Calculated properties

Crystal, Symmetry, Case, Method, Formation energy from the elements [eV per atom], measured
CaCu2V2O8, P21/c, -, r²SCANh, -2.2, -
B1 lanthanum antimonide, -, -, r²SCAN+rVV10, -1.5, formation enthalpy -70.8 kcal/mol (NaCl type)
C54 TiSi2, Fddd, -, r²SCAN, -0.5, "formation enthalpy -170 kJ/mol, or -0.59 eV per atom (give or take 0.029, by high-temperature calorimetry)"
Fe2Ga3, P-3m1, -, r²SCAN, -0.1, -
Ca5Si2, C2/c, spin-restricted, r²SCAN, -0.4, -
NiGaCrO4, P4122, -, r²SCAN, -2.0, -
xenotime-type dysprosium arsenate, -, -, r²SCAN, -2.6, -
BiIn2Te3, Immm, -, r²SCAN+rVV10, -0.3, -
Ca2Co3O8, C2/m, -, r²SCAN, -1.9, -
MgAl, P4/mmm, -, r²SCAN, 0.0, -
A15 trimolybdenum silicide, -, -, r²SCAN, -0.3, "formation enthalpy -116.3 kJ/mol (cubic, 298 K)"
Ti2CP, P63/mmc, -, r²SCAN, -1.1, -
Hf5TaC6, C2/m, -, r²SCAN, -1.0, -
Sr3TeO6 (strontium orthotellurate), P21/c, -, r²SCAN+rVV10, -2.6, -
LiMgGa4, P-3m1, -, r²SCAN, -0.1, -
CaNiTeO6, P312, -, r²SCAN+U, -1.7, -